According to r2SCAN+rVV10, MoSe$_{2}$ (space group P$\bar{6}$m2) has a hole eff. mass (ab plane) of 1.5 mₑ and a c-axis hole effective mass of 0.89 mₑ. In experiments on MoSe2 (P63/mmc), the hole mass is 0.6 m_e (monolayer, 80 K, micro-ARPES). In experiments on MoSe2 (phase not stated), the hole mass is 0.67 m_e (monolayer, spin-resolved, lighter of two spin-split valence bands).